Calculated properties

Formula & Space group & Case & experiment & Theory & Remark & Result \\
\hline
monoclinic Rb₂VF₂Cl₄ & C2/m & - & - & HSE06 & - & calculated largest energy gap near the Fermi level 3.133 eV; calculated energy gap between occupied and unoccupied states 3.133 eV; largest local magnetic moment (spin contribution) 0.810 Bohr magnetons \\
tetragonal Y₂RuPt₃Ga₄ & P4̄m2 & neutral Pt-on-Ga antisite (site 1 of 3), 30-atom host supercell & - & BEEF-vdW & - & DOS near E_F (about ±0.4 eV) 0.495 states/eV per atom \\
trigonal ScSiTe₃ & P3̄1m & two-dimensional (2D) nanosheet, 2 layers thick & - & LDA & - & calculated electronic band gap 0.52 eV \\
hexagonal Zr₂Co₃Al(101̄0) & P6₃/mmc & 8.7 Å thick layer & - & HSE03 & doubtful: it includes the strain energy of another functional's geometry & γ_surf 2.39 J m-2 \\
RuSeTe & P21/c & - & - & r²SCAN & - & enthalpy of formation -0.44 eV atom⁻¹ \\
tetragonal LaBiO₂Te & I4mm & neutral vacancy on the La sublattice, 25-atom host supercell & - & DSH & - & net magnetic moment of the simulation cell (spin only) 1 Bohr magnetons \\
tetragonal Hf₃RhCo₂ & P4/mmm & Fe substitutional on Co, substitution level 1/8 & - & r²SCAN & - & DOS near E_F (about ±0.4 eV) 0.556 states/eV per atom; spin polarisation in the vicinity of the Fermi level 39.02 % \\
tetragonal Ba₂Cd & I4/mmm & - & volume = 46.23 Å³/atom (diffraction) & r²SCAN & - & cell volume per atom 47.5 A^3/atom \\
monoclinic RuCo₅Al₆ & C2/m & Ir substitutional on Co (site 1 of 3), substitution level 1/15 & - & BEEF-vdW & doubtful: it includes the strain energy of another functional's geometry & ΔE_sub -0.70 eV \\
Ca₂PbBr₆ & - & neutral vacancy on the Ca sublattice in a sheet, 27-atom host supercell & - & HSEsol & - & calculated largest energy gap near the Fermi level 3.009 eV; calculated energy gap between occupied and unoccupied states 1.231 eV \\
monoclinic VMo₄(100) & C2/m & 12.6 Å thick layer & - & HISS & - & DOS near E_F (about ±0.2 eV) 0.489 states/eV per atom \\
monoclinic GdS₂ & P2₁/c & - & - & MVS & - & largest local magnetic moment (spin contribution) 6.755 Bohr magnetons \\
hexagonal GdCuCd(101̄0) & P6̄2m & 6.4 Å thick layer & - & PBEsol & - & WF 3.09 eV \\
trigonal AuCu₇Sn₈ & P3̄m1 & - & - & AM05 & - & DOS near E_F (about ±0.4 eV) 0.338 states/eV per atom \\
Na3NbSe4 & I-43m & - & - & r²SCAN & - & lattice constant a 7.458 Å \\
Pd8Al2Sb & C2/m & (100) surface, 6.6 Å film & - & r²SCAN+SOC & - & DOS near E_F (about ±0.2 eV) 0.454 states/eV per atom \\
monoclinic Hf₃TiCrN₄ & Cm & - & - & r²SCAN & - & DOS near E_F (about ±0.4 eV) 0.367 states/eV per atom; spin polarisation in the vicinity of the Fermi level -5.15 %; largest local magnetic moment (spin contribution) 2.107 Bohr magnetons; alloy formation enthalpy from the I4/m parent compounds Ti₄CrN₄ and Hf₄CrN₄ 11.72 meV atom⁻¹ \\
YCo3Cu2 & P6/mmm & Fe substituting for Co, 1 in 18 & - & HSE06 & - & DOS near E_F (about ±0.4 eV) 0.288 states/eV per atom; spin polarisation in the vicinity of the Fermi level 6.23 %; net magnetic moment of the simulation cell (spin only) 28.71 Bohr magnetons; largest local magnetic moment (spin contribution) 3.233 Bohr magnetons \\
orthorhombic K₂TlCl₃(001) & Immm & 6.7 Å thick layer & - & r²SCAN+D3(BJ)-ATM & - & E_vac − E_VBM 5.03 eV \\
tetragonal ordered In₀.₄Al₀.₆Sb(100) & I4̄m2 & 8.9 Å thick layer & - & HSE06 & - & E_vac − E_VBM 5.09 eV \\
trigonal Mn₂SnF₆ & P3̄1m & neutral vacancy on the Mn sublattice, 27-atom host supercell & - & LDA & - & net magnetic moment of the simulation cell (spin only) 25 Bohr magnetons; largest local magnetic moment (spin contribution) 4.852 Bohr magnetons \\
cubic HfNbMnCo & F4̄3m & neutral vacancy on the Mn sublattice, 32-atom host supercell & - & PBEsol+DMFT & - & largest persistent d-electron local moment in the paramagnet 0.850 Bohr magnetons; largest equal-time local magnetic moment of any d shell 1.851 Bohr magnetons \\
EuPtGe & P213 & (001) surface, 6.5 Å film & - & HISS & - & DOS near E_F (about ±0.2 eV) 0.388 states/eV per atom; spin polarisation in the vicinity of the Fermi level -10.71 %; largest local magnetic moment (spin contribution) 6.966 Bohr magnetons \\
trigonal Hf₂TaC₂N(112̄0) & P3m1 & 4.8 Å thick layer & - & r²SCAN & - & DOS near E_F (about ±0.2 eV) 0.403 states/eV per atom \\